Simulation summary

Task: estimate the rigid-ion Morse (force field) result for monoclinic BaSr2Zn3O6 in No. 5 (at 6 GPa).
Answer: volume 14.8 Å³/atom

Task: estimate the AM05 result for SnSe2 in I-42d.
Answer: lowest optical phonon at the zone centre (negative if imaginary) 33.58 cm⁻¹

Q: What does DFT (PBEsol) give for tetragonal RuIn3 in No. 136?
A: The volume is 22.0 Å³/atom.

Q: What does r2SCAN meta-GGA give for tetragonal Ti4TaCo3 in No. 123?
A: The density of states within about 0.2 eV of the Fermi level is 0.995 states/eV per atom.

Q: What does r²SCAN+rVV10 give for trigonal Ni3Co2Cu in No. 164 (using the Ti3Co2Cu cell parameters)?
A: The net moment is 1.04 μB/atom.

Q: What does r²SCAN+D3(BJ)-ATM give for Sn3GeO8 in P-4m2?
A: The volume is 12.7 Å³/atom.

Q: What does HSE06 hybrid DFT give for rhombohedral ordered Sc0.5In0.5N in No. 166 (at 3 GPa)?
A: The theoretical band gap is 3.07 eV.

Q: What does MACE-MPA-0+D3(BJ) (machine-learned potential) give for tungstenite (tungsten disulfide) in No. 194?
A: The volume is 17.9 Å³/atom.
In experiments on it, the volume is 17.68 Å³/atom (diffraction).

Task: estimate the DD-PBE0 result for BN in P-6m2.
Answer: theoretical smallest direct gap 6.675 eV
Experiment gives BN (hexagonal (layered), P63/mmc) a smallest direct gap of 6.42 eV (film, 300 K, photocurrent excitation spectroscopy).

Q: What does HSE06 hybrid DFT give for rhombohedral NiB4 in No. 166?
A: The volume is 7.2 Å³/atom.

Task: estimate the r²SCAN+SOC result for monoclinic ZrNbVN3 in No. 8 (using the TaNbVN3 cell parameters).
Answer: density of states within about 0.2 eV of the Fermi level 0.487 states/eV per atom

Task: estimate the TASK result for trigonal Sr3S2Se in No. 164.
Answer: theoretical smallest direct gap 4.276 eV